| crystal | symmetry | case | method | result | measured |
|---|---|---|---|---|---|
| hafnium titanium carbide (Hf₃TiC₄) | #65 | shear strain of +4.5% between the [010] and [100] directions | GGA-PBE | average nearest-neighbor distance 2.273 Å; minimum first-shell coordination distance d_min of Hf 2.287 Å; longest Hf–neighbour distance in the first coordination sphere 2.324 Å | - |
| Al₂InBAs₄ | #160 | - | LDA | atomic volume 21.3 A^3/atom | - |
| R8 Si | R-3 | -1% biaxial strain in the (0001) plane | GGA-PBE | strain perpendicular to the (0001) plane 0.590 % | - |
| cinnabar-type HgTe | - | - | PET-OMat-S (machine-learned potential) | atomic volume 33.8 A^3/atom | HgTe (F-43m): volume = 33.85 Å³/atom (diffraction) |
| tetragonal ZrOS | - | -1.5% biaxial strain parallel to (001) | LDA | direction-averaged hole mass mh (harmonic mean) 0.454 m_e; strain-induced change in total energy 7.115 meV per atom; mean in-plane stress σ∥ (positive = tensile) -5.923 GPa | - |
| magnesium hafnium oxide (Mg₃Hf₂O₇) | #36 | +3% biaxial strain parallel to (001) | r²SCAN | length of lattice vector a 19.05 Å; b-axis length 5.484 Å; c-axis lattice parameter 5.337 Å; density ρ 6.458 g/cc; average nearest-neighbor distance 2.044 Å; minimum first-shell coordination distance d_min of Hf 2.052 Å | - |
| wurtzite GaP | #186 | - | TASK | direction-averaged hole mass mh (harmonic mean) 0.312 m_e | GaP (cubic, F-43m): hole mass = 0.6 m_e |
| tungsten molybdenum selenide (WMoSe₄) | #187 | - | PBE+D3(BJ) | heat of formation -0.62 eV/atom | - |